PET-OMat-S (machine-learned potential) run on ordered Sc0.5In0.5N (R3m), +1.5% uniaxial strain along [11-20] finished: atomic volume = 15.4 Å³ per atom
LDA run on half-Heusler TiCoSb (F-43m) finished: formation energy per atom = -0.79 eV per atom
PBEsol run on rock-salt TiC (Fm-3m), -1.5% uniaxial strain along [111], other dimensions held finished: calculated energy gap = 0.00 eV
PBEsol run on alpha-Al, +0.8% biaxial strain in the (111) plane finished: resistivity–mean free path product in the basal plane = 4.955 10⁻¹⁶ Ω m², product of resistivity and electron mean free path along the c direction = 5.034 10⁻¹⁶ Ω m², E(ε) − E(0) = 0.786 meV atom⁻¹, mean in-plane normal stress in the tension-positive convention = 1.104 GPa
PBEsol run on ordered YCd0.5Hg0.5 (P4/mmm) finished: density of states within about 0.4 eV of the Fermi energy = 0.953 states/eV per atom, Hill shear modulus = 27.90 GPa, aggregate Young's modulus Y (VRH) = 73.79 GPa, highest Γ-point phonon frequency of the simulation cell = 171.6 1/cm, YCd–YHg mixing energy (Pm-3m endmembers as reference) = 2.345 meV atom⁻¹, Poisson's ratio νH in the Hill approximation = 0.322
PBE run on CuAu-ordered In0.5Ga0.5P finished: calculated Eg^dir = 0.963 eV; vs observed: In0.5Ga0.5P (alloy, F-43m): band gap = 1.9 eV (295 K)
PBEsol run on WRuGe2 (Fm-3m) finished: bulk modulus B = 224 GPa
PBEsol run on Cd2BeSeTe2 (I-4m2) finished: harmonic mean of the directional hole effective masses = 0.210 m₀, Hill shear modulus = 20.02 GPa, aggregate Young's modulus Y (VRH) = 53.05 GPa, single-crystal elastic constant C11 = 79.93 GPa, single-crystal elastic constant C12 = 26.16 GPa
PBEsol run on AlB2-type VB2 (P6/mmm) finished: ab-plane electron-phonon resistivity at 300 K = 8.422 micro-ohm cm, ρc (phonon-limited, 300 K) = 6.324 micro-ohm cm, λ = 0.307, electronic mean free path at T = 300 K = 9.895 nm; vs observed: resistivity = 16 μΩ cm, resistivity = 16 μΩ cm (AlB2 type, 293 K)
PBEsol run on PtCu3 (Pm-3m), at 4.5 GPa (remark: doubtful) finished: density of states within about 0.2 eV of the Fermi energy = 0.464 states/eV per atom, mean magnitude of the group velocity on the Fermi surface = 5.166 10⁵ m/s
PBEsol run on AgAl3 (Pm-3m) finished: density of states within about 0.2 eV of the Fermi energy = 0.344 states/eV per atom, mean magnitude of the group velocity on the Fermi surface = 12.89 10⁵ m/s, Hill shear modulus = 23.39 GPa, aggregate Young's modulus Y (VRH) = 64.68 GPa, single-crystal elastic constant C11 = 152.5 GPa, single-crystal elastic constant C12 = 61.10 GPa
r2SCAN+D3(BJ) run on w-AlN finished: effective mass of electrons = 0.31 m₀
r2SCAN run on ordered Mg0.5Zn0.5O (I-42d) finished: unit-cell edge length a = 4.543 Å, c-axis lattice parameter = 9.163 Å, D_calc = 4.274 g/cc, ⟨dNN⟩ = 1.967 Å
PBEsol run on B1 BaS, -0.75% biaxial strain in the (111) plane finished: effective mass of electrons = 0.42 m₀
r2SCAN run on MoSi2 (P6_422), on the lattice of CrSi2 finished: ⟨dNN⟩ = 2.448 Å, mean Mo-site bond distance (CN = 10) = 2.497 Å
PBEsol run on KTaO3 (Pm-3m), +1% biaxial strain in the (001) plane finished: atomic volume = 12.9 Å³ per atom; vs observed: unstrained KTaO3 (Pm-3m): volume = 12.69 Å³/atom (298 K, diffraction)